Computed values

formula  symmetry  method  bulk modulus B0 [GPa]  experiment
rock-salt NbC  -  PBE0  334  bulk modulus 311 GPa (NaCl type)
siderite (FeCO3)  R-3c  r2SCAN+U, Reuss's bound, as under hydrostatic pressure  118  bulk modulus 117 GPa (calcite structure, powder, 300 K, high-pressure XRD)